- monoclinic scandium(III) telluride [C2/c, monoclinic]: WC density of states within about 0.4 eV of the Fermi energy 0.122 states/eV per atom
- zincblende zinc sulphide [F-43m, cubic]: WC calculated electronic band gap 1.98 eV; vs measured: band gap = 3.8 eV (zincblende, direct)
- cubic HgBe3Te4 [P-43m, cubic], biaxially strained by +3% in the (110) plane: MGGAC calculated lowest direct bandgap 1.704 eV
- hexagonal InAu5 [P-6m2, hexagonal]: optPBE-vdW density of states within about 0.2 eV of the Fermi energy 0.307 states/eV per atom
- rhombohedral Al3GaInP5 [R3m, rhombohedral]: r²SCAN heat of formation -0.61 eV per atom
- tetragonal Mg2NF [I41/amd, tetragonal], at p = 20 GPa: r²SCAN cell length a 4.053 Å, c 9.154 Å, crystal density 3.604 g/cm³, mean nearest-neighbor separation 2.034 Å, smallest first-neighbour distance of nitrogen 2.032 Å, longest center-to-vertex distance in the N coordination polyhedron 2.043 Å; vs measured: Mg2NF (I41/amd) at ambient pressure: a = 4.186, c = 10.042 Å (diffraction); Mg2NF (tetragonal, I41/amd) at ambient pressure: density = 3.07 g/cm³ (X-ray density, powder X-ray diffraction)
- monoclinic BaAuNaTeSe [P2, monoclinic], -0.8% strain applied along the [010] axis: r²SCAN E_strain 0.138 meV/atom, uniaxial stress (tension positive) -0.166 GPa
- In3Ga3SSe5 [Cm], +0.5% biaxial strain in the (001) plane: r2SCAN+D3(BJ) longest center-to-vertex distance in the S coordination polyhedron 2.392 Å, strain perpendicular to the (001) plane -0.205 %
- Sc2S3 [P21/m]: PBEsol atomic volume 21.0 Å3/atom
- orthorhombic InB4N5 [Imm2, orthorhombic]: PBEsol incompressibility 302 GPa
- monoclinic Ga2In2S3Se [Cm, monoclinic], biaxially strained by +2% in the (100) plane: r2SCAN+D3(BJ) E_strain 6.472 meV/atom, mean in-plane normal stress in the tension-positive convention 2.031 GPa
- TiNbC2 [Pmm2], on the lattice of WNbC2: HSE06 (remark: without LO-TO splitting) ω_max(Γ) 605 cm-1